Calculated properties

CuInNiZr (space group F$\bar{4}$3m) | HSE06 | lowest optical phonon frequency at Γ (imaginary shown as negative): 124.0 cm-1
ZrTi4MoN6 (space group P3m1) | PBEsol | density of states N(E) averaged over approximately E$_{F}$ ± 0.4 eV: 0.451 states/eV per atom | Hill shear modulus: 174.6 GPa | Hill Young's modulus E$_{H}$: 438.9 GPa | elastic tensor component C$_{11}$: 513.8 GPa | elastic tensor component C$_{12}$: 157.6 GPa | elastic tensor component C$_{13}$: 221.2 GPa
Al$_{2}$O$_{7}$Si$_{2}$ (space group C2/m) | HSE06 | theoretical VBM–CBM gap: 7.30 eV
AuH$_{2}$Ti$_{2}$ (space group I4/mmm) | r²SCAN | E$_{form}$: -0.48 eV atom⁻¹
AsF$_{5}$KORb (space group Imm2) | LDA | excess enthalpy over a mechanical mixture of I4mm Rb$_{2}$AsOF$_{5}$ and I4mm K$_{2}$AsOF$_{5}$: 4.978 meV/atom
C$_{2}$N$_{2}$S$_{2}$Sn (space group P$\bar{1}$) | DD-r2SCANH+SOC | theoretical E$_{g}$ (direct): 3.891 eV; vs measured: optical gap = 3.37 eV (powder, diffuse reflectance)
AuCuLa$_{2}$ (space group Amm2) | PET-MAD-S 1.6 (machine-learned potential) | lowest optical phonon frequency at Γ (imaginary shown as negative): 66.90 cm-1
AlAs$_{2}$Ga$_{3}$P$_{2}$ (space group Amm2) | HSE06 (remark: doubtful: it includes the strain energy of another functional's geometry) | E$_{form}$: -0.53 eV atom⁻¹
IrKS$_{2}$ (space group P6$_{3}$/mmc) | LDA | theoretical VBM–CBM gap: 0.97 eV
Sc$_{2}$VZn (space group P4/mmm), fixed Sc$_{2}$NbZn cell | HSE06 | density of states N(E) averaged over approximately E$_{F}$ ± 0.2 eV: 0.651 states/eV per atom
F$_{2}$LaLu$_{3}$N$_{2}$Se$_{2}$ (space group Cm), under biaxial strain of +1% in the (010) plane | r²SCAN | static k value: 15.0
Ir$_{5}$V (space group P4/mmm), fixed VPt$_{5}$ cell | r2SCAN+rVV10 | density of states N(E) averaged over approximately E$_{F}$ ± 0.2 eV: 0.920 states/eV per atom
C$_{2}$Ti$_{3}$V (space group R$\bar{3}$m) | r²SCAN | phonon-induced electrical resistivity parallel to the basal plane at 300 K: 52.72 μΩ cm | ρ$_{ph}$(300 K) along c: 64.35 μΩ cm | electron-phonon coupling parameter: 0.573 | mean free path of electrons at 300 K: 2.838 nm
AsAuKRb (space group P2$_{1}$/m) | MS2 (remark: doubtful) | reciprocal of the direction-averaged inverse hole effective mass: 1.829 m₀
half-Heusler PdSbY | TM | theoretical E$_{g}$ (direct): 1.096 eV
ClCs$_{2}$F (space group R$\bar{3}$m) | HSE06+BSE | lowest direct exciton binding energy: 0.980 eV | E$_{X}$ (lowest bright state): 5.367 eV | BSE refractive index at 589 nm: 1.673
AlCsSe$_{3}$ (space group Cc), under biaxial strain of +0.8% in the (001) plane | PBEsol+SOC | theoretical E$_{g}$ (direct): 1.821 eV
Cr$_{2}$O$_{6}$Sr$_{3}$ (space group I4/mmm) | PET-OMat-S (machine-learned potential) | Hill shear modulus: 63.92 GPa | Hill Young's modulus E$_{H}$: 161.4 GPa | elastic tensor component C$_{11}$: 210.4 GPa | elastic tensor component C$_{12}$: 94.09 GPa | elastic tensor component C$_{13}$: 54.23 GPa | elastic tensor component C$_{33}$: 199.3 GPa
CaSbSn$_{2}$ (space group P4/mmm), under biaxial strain of -4.5% in the (001) plane | r²SCAN | out-of-plane strain ε$_{⊥}$ for the (001) orientation: 7.648 %
InMn (space group P6/mmm) | SCAN+rVV10 | magnetic moment per atom: 1.84 μB/atom
Pt$_{3}$Ru (space group I4/mmm), fixed RuIr$_{3}$ cell | HSE06 | density of states N(E) averaged over approximately E$_{F}$ ± 0.2 eV: 0.778 states/eV per atom | average band velocity magnitude at E$_{F}$: 5.210 10⁵ m/s
Cs2Bi2O5 (space group P1) | r²SCAN | Hill shear modulus: 12.49 GPa | Hill Young's modulus E$_{H}$: 32.46 GPa | Poisson's ratio (Voigt–Reuss–Hill average): 0.299 | polycrystalline longitudinal sound velocity: 2.656 km s⁻¹ | v$_{t}$ (polycrystal): 1.422 km s⁻¹ | Debye characteristic temperature from elastic data: 166.7 K
Al4P2AsSb (space group R3m) | r²SCAN | mean atomic volume: 23.2 Å³ per atom
LiMg3Sc4Pt4 (space group P-1) | PET-MAD-S 1.6 (machine-learned potential) | Hill shear modulus: 40.08 GPa | Hill Young's modulus E$_{H}$: 105.0 GPa | highest Γ-point phonon frequency of the simulation cell: 465.3 cm-1 | excess enthalpy over a mechanical mixture of Cmcm MgScPt and Cmcm LiScPt: -5.982 meV/atom | Poisson's ratio (Voigt–Reuss–Hill average): 0.310 | polycrystalline longitudinal sound velocity: 4.284 km s⁻¹